DFT results

Crystal & Symmetry & Method & Mean atomic volume [Å^3/atom] & measured \\
\hline
barium orthotitanate & Fmm2 & DFT (r2SCAN) & 15 & Ba2TiO4 (P21/c): volume 17.61 Å³/atom (diffraction) \\
Ti4C3N & Pm-3m & DFT-PBEsol & 10 & - \\